Computed values

Lu3Ni2Au [P4/mmm] | BEEF-vdW | mean density of states in a window of roughly ±0.2 eV centred on EF 0.669 states/eV per atom | G_Hill 37.77 GPa | E_VRH 99.29 GPa | elastic stiffness c11 133.0 GPa | elastic stiffness c12 67.63 GPa | elastic stiffness c13 64.43 GPa
infinite-layer CaCuO2 | DFT (PBEsol) (remark: without LO-TO splitting) | highest optical phonon frequency at Γ 603 cm-1; vs lab value: CaCuO2 (infinite-layer, P4/mmm): highest zone-centre phonon 573 cm⁻¹ (film, 300 K, infrared reflectivity)
TiV2Si2 [P4/mbm] | SCAN | mean density of states in a window of roughly ±0.2 eV centred on EF 0.334 states/eV per atom
NaLiS [F-43m] | HSEsol | calculated energy gap 4.1 eV
AlNbO4 [I-4m2], -2% biaxial strain in the (001) plane | DFT (PBEsol) | calculated minimum direct band gap 1.725 eV
TiTaCSe2 [P3m1] | BEEF-vdW | formation enthalpy -0.9 eV/atom
Ta2SiGe3 [Cm] | HISS+SOC | mean density of states in a window of roughly ±0.2 eV centred on EF 0.208 states/eV per atom
Cs2Li3I5 [C2/m] | PET-MAD-S 1.6 (machine-learned potential) (remark: without LO-TO splitting) | highest optical phonon frequency at Γ 305 cm-1
AlAu3 [Pm-3m] | HSE06 hybrid DFT | formation enthalpy -0.2 eV/atom
LaTi2Ga4 [I4/mmm] | PET-OMat-S (machine-learned potential) (remark: without LO-TO splitting) | highest optical phonon frequency at Γ 263 cm-1
MgZnCd5Te7 [Cm], at 3 GPa | HSE06 hybrid DFT | volume 32 Å^3/atom
CaSnS2 [P4/mmm], -1.5% biaxial strain in the (001) plane | HSE06 hybrid DFT | volume 23 Å^3/atom
W3Cr [Cmmm] | HSE06 hybrid DFT | frequency of the lowest Γ-point optical mode (negative values denote imaginary frequencies) 102.1 cm-1
SrSnC [P4/nmm] | r2SCAN+rVV10 | volume 23 Å^3/atom
Sr2GaO4 [I4/mmm] | DFT-LDA (remark: doubtful: the average over energy may be far from the value at the Fermi level itself, and can even change the other way) | mean density of states in a window of roughly ±0.2 eV centred on EF 1.352 states/eV per atom
NaGaS2 [P-3m1] | r2SCAN meta-GGA | crystallographic density Dx 3.522 g/cm3 | ⟨dNN⟩ 2.571 Å | cell parameter a 3.594 Å | c-axis lattice parameter 6.611 Å | average of the 6 shortest interatomic distances from the Ga site 2.479 Å